Simulation summary

spinel trizirconium tetranitride by DFT (PBE) → cell volume per atom 13.7 Å^3/atom; vs experimental value: Zr3N4 (I-43d): volume = 10.94 Å³/atom (diffraction)
TiAl$_{2}$SrO$_{6}$ (space group P4/mmm) by MACE-MPA-0 (machine-learned potential) → cell volume per atom 10.1 Å^3/atom
TiZrHfSiO$_{8}$ (space group P2), (100) plane strained biaxially by +1% by MACE-MPA-0+D3(BJ) (machine-learned potential) → cell volume per atom 12.2 Å^3/atom
AuBSe2 (space group P3m1) by DFT (r2SCAN) → cell volume per atom 20.3 Å^3/atom
Ge4SeTe3 (space group C2/m), at 4 GPa by PET-MAD-S 1.6 (machine-learned potential) → cell volume per atom 23.9 Å^3/atom
HfGeSiS$_{6}$ (space group P2) by DFT (LDA) (remark: doubtful: it relaxed to a cell whose proportions differ from the given one's by over 8%) → cell volume per atom 29.6 Å^3/atom
PdPtV$_{6}$ (space group P4/mmm), (001) plane strained biaxially by -0.5% by DFT (PBE) → cell volume per atom 13.9 Å^3/atom
Hf$_{2}$N$_{2}$O (space group Cm) by PET-OMAD-S (machine-learned potential) → cell volume per atom 11.7 Å^3/atom
TlGaBi2 (space group P4/mmm), +0.8% uniaxial strain along [100] by PET-OMat-S (machine-learned potential) → cell volume per atom 29.6 Å^3/atom
anatase titanium(IV) oxide (space group I4$_{1}$/amd), (110) plane strained biaxially by -1% by PET-OMAD-S (machine-learned potential) → cell volume per atom 11.2 Å^3/atom; vs experimental value: unstrained TiO2 (I41/amd): volume = 11.36 Å³/atom (diffraction)
Hf2TiNbN4 (space group Pmn21), -1% biaxial strain in the (001) plane by PET-OMAD-S (machine-learned potential) → cell volume per atom 10.5 Å^3/atom
zinc-blende cadmium monoxide by DFT (LDA) → cell volume per atom 15.8 Å^3/atom; vs experimental value: CdO (Fm-3m): volume = 12.94 Å³/atom (diffraction)
Ga4Al3As7 (space group Cm), +1.2% biaxial strain in the (100) plane by DFT (LDA) → cell volume per atom 22.8 Å^3/atom
In$_{4}$Au (space group C2/m) by PET-OMAD-S (machine-learned potential) → cell volume per atom 24.0 Å^3/atom
NbTaO$_{5}$ (space group Pmc2$_{1}$), -0.75% uniaxial strain parallel to [010] by DFT (PBE) → cell volume per atom 17.8 Å^3/atom
ordered Al$_{0.8}$Ga$_{0.2}$N (space group R3m) by DFT (PBEsol) → cell volume per atom 10.7 Å^3/atom
MoTaN$_{2}$ (space group P-3m1), (10-10) plane strained biaxially by -0.8% by PET-OMAD-S (machine-learned potential) → cell volume per atom 10.1 Å^3/atom
GaIn$_{6}$SbAs$_{6}$ (space group R3m), at 1.5 GPa by WC → cell volume per atom 28.1 Å^3/atom
PtCu3 (space group R-3m) by DFT (PBEsol) → cell volume per atom 12.5 Å^3/atom
Ta2O5 (space group Pmm2) by DFT (PBEsol) → cell volume per atom 12.4 Å^3/atom; vs experimental value: Ta2O5 (Pmmm): volume = 12.73 Å³/atom (diffraction)
PdPt$_{3}$Ge$_{4}$ (space group Pm), +2% uniaxial strain parallel to [010] by DFT (r2SCAN) → cell volume per atom 16.5 Å^3/atom
AlCuCo (space group Imma), at 12 GPa by EAM (force field) → cell volume per atom 12.6 Å^3/atom
Co2NiAg (space group F-43m), at 10 GPa by SevenNet-0 (machine-learned potential) → cell volume per atom 11.9 Å^3/atom
ordered Sn$_{0.5}$Ge$_{0.25}$Si$_{0.25}$ (space group P-4m2), +1% uniaxial strain parallel to [110] by GFN1-xTB (tight binding) → cell volume per atom 28.0 Å^3/atom